formula & space group & system & method & remark & result & experiment \\
\hline
YZrN2 & P4/mmm & neutral Zr-on-Y antisite, 32-atom cell & DFT-r2SCAN & - & density of states within about 0.4 eV of the Fermi level 0.247 states/eV per atom & - \\
Ag$_{2}$Cu & P$\bar{3}$m1 & Cd on the Ag site (site 1 of 3), 1/24 substitution & DFT-HSE06 & - & substitution energy -0.28 eV & - \\
Mg$_{2}$Cd$_{2}$HgSeTe$_{4}$ & C2 & - & PET-OMat-S+D3(BJ) (machine-learned potential) & - & energy of formation -0.53 eV per atom & - \\
δ-AuSn & - & Li on the Au site, 1/16 substitution & PET-OMat-S (machine-learned potential) & - & substitution energy -0.21 eV & - \\
RbMo3Se3 & P6_3/m, #176 & (0001)-oriented surface, film 8.9 angstroms in thickness & DFT-HSE06 & - & electron affinity 4.03 eV & - \\
Cs$_{2}$Hg$_{3}$Se$_{4}$ & C2/m & Au on the Hg site (next to 4 Se), 1/12 substitution & PBEsol0 & - & net spin moment of the cell 1 μB; largest spin moment on one atom 0.200 μB & - \\
(110) Sr$_{2}$MgSn surface & Fm$\bar{3}$m & 11.3 Å slab & DFT-PBEsol & - & work function 2.95 eV & - \\
(001) Mg$_{5}$Au$_{6}$Ga surface & Immm & 6.9 Å slab & DFT-r2SCAN & - & density of states within about 0.2 eV of the Fermi level 0.333 states/eV per atom & - \\
orthorhombic zinc silicon nitride & - & - & DFT-HSE06 & - & theoretical widest gap near the Fermi level 4.856 eV; theoretical gap between filled and empty levels 4.856 eV & - \\
Ti$_{5}$As$_{2}$S & Pbam & P on the S site, 1/4 substitution & DFT-r2SCAN & - & density of states within about 0.4 eV of the Fermi level 0.671 states/eV per atom & - \\
Ca$_{2}$AlGa$_{3}$B$_{4}$O$_{14}$ & R3 & - & MACE-MPA-0 (machine-learned potential) & - & highest zone-centre vibration of the computed cell 1224 cm⁻¹; energy of mixing from CaAl2B2O7 and CaGa2B2O7 in the R-3c structure -0.823 meV/atom & - \\
LaY$_{4}$Au$_{5}$ & P4/mmm & - & DFT-PBEsol & without LO-TO splitting & top optical phonon 176 cm⁻¹ & - \\
Y$_{2}$Au$_{4}$ZnGa$_{3}$ & P$\bar{4}$m2 & neutral Au vacancy (site 3 of 3), 30-atom supercell, elemental reference states & r2SCAN+rVV10+SOC & doubtful: it includes the strain energy of another functional's geometry & defect formation energy 1.77 eV & - \\
Mo$_{6}$PtGa & Pm$\bar{3}$ & - & HISS & doubtful: the average over energy may be far from the value at the Fermi level itself, and can even change the other way & density of states within about 0.4 eV of the Fermi level 0.470 states/eV per atom & - \\
(110) Li$_{2}$CdTl surface & F$\bar{4}$3m & 7.1 Å slab & DFT (LDA) & - & theoretical band gap 0.00 eV & - \\
(001) KCuS surface & Pnma & 6.2 Å slab & r2SCAN+D3(BJ)-ATM & - & ionization potential 3.27 eV & - \\
Pd$_{5}$SnSe$_{2}$ & - & Mn on the Pd site (10-fold site) in a sheet, 1/20 substitution & DFT-PBEsol & doubtful: the moment doesn't fit the electron count, so bands are partly filled on this k-mesh & net spin moment of the cell 2.825 μB; largest spin moment on one atom 3.193 μB & - \\
LaTlSSe & R3m & - & DFT-HSE06 & - & volume 31.0 Å³ per atom & - \\
RaAgSF & P4/nmm & - & DFT-r2SCAN & - & lattice constant a 4.338 Å; lattice constant c 9.528 Å & - \\
HfZr$_{12}$Zn$_{3}$ & P4/mmm & - & DFT-r2SCAN & - & lattice constant a 4.394 Å; lattice constant c 17.56 Å & - \\
FePd$_{3}$Au & C2/c & neutral Pd vacancy (next to 3 Au, 2 Fe and 7 Pd), 30-atom supercell, elemental reference states & r2SCAN+rVV10 & doubtful: it includes the strain energy of another functional's geometry & defect formation energy 1.56 eV & - \\
Pt$_{3}$In & I4/mmm & - & PET-OMat-S (machine-learned potential) & - & energy of formation -0.30 eV per atom & - \\
TaWS$_{2}$Se$_{2}$ & R3m & - & rVV10 & - & density of states within about 0.4 eV of the Fermi level 0.378 states/eV per atom; shear modulus (Hill average) 30.91 GPa; Young's modulus (Hill average) 77.83 GPa; elastic constant C11 179.6 GPa; elastic constant C12 51.61 GPa; elastic constant C13 14.66 GPa & - \\
TaIr$_{2}$Cu & I4/mmm & - & PET-MAD-S 1.6 (machine-learned potential) & - & volume 14.6 Å³ per atom & - \\
A15 elemental chromium & - & Pb on a lattice site (14-fold site), 1/32 substitution & DFT-HSE06 & - & density of states within about 0.4 eV of the Fermi level 0.474 states/eV per atom & - \\
CoPtNi$_{2}$SiGe & Imm2 & - & DFT-PBEsol & - & density of states within about 0.4 eV of the Fermi level 0.736 states/eV per atom; energy of mixing from CoPtNi2Ge2 and CoPtNi2Si2 in the P4mm structure 6.579 meV/atom & - \\
(11$\bar{2}$0) Na$_{2}$SrO$_{2}$ surface & P$\bar{3}$m1 & 11.2 Å slab & r2SCAN+D3(BJ)-ATM & - & theoretical smallest direct gap 2.389 eV & - \\
Ba$_{2}$AlSiP & P2$_{1}$/m & - & DFT-r2SCAN & - & hole mass (harmonic mean over directions) 0.306 m_e & - \\
TaPd & P4/nmm & Sc on the Ta site, 1/16 substitution & DFT-HSE06 & - & substitution energy -0.82 eV & - \\
orthorhombic MgSiN2 & Pna21 & Nb substituting for Si, 1 in 8 & DFT-PBEsol & - & theoretical widest gap near the Fermi level 3.097 eV; theoretical gap between filled and empty levels 0.321 eV & undoped MgSiN2 (wurtzite-type superstructure, orthorhombic, Pna21): band gap = 5.6 eV (powder, X-ray absorption and emission spectroscopy) \\
(100) CdCoOS surface & P4/nmm & 11.2 Å slab & DFT-HSE06 & doubtful: the run may have ended in a false, metastable or unconverged electronic or spin state & density of states within about 0.2 eV of the Fermi level 0.160 states/eV per atom; spin polarisation near the Fermi level -4.01 % & - \\
monoclinic digallium trisulfide & - & C on the S site (site 1 of 3), 1/24 substitution & DFT-r2SCAN & doubtful: the moment doesn't fit the electron count, so bands are partly filled on this k-mesh & net spin moment of the cell 1.72 μB; largest spin moment on one atom 0.584 μB & - \\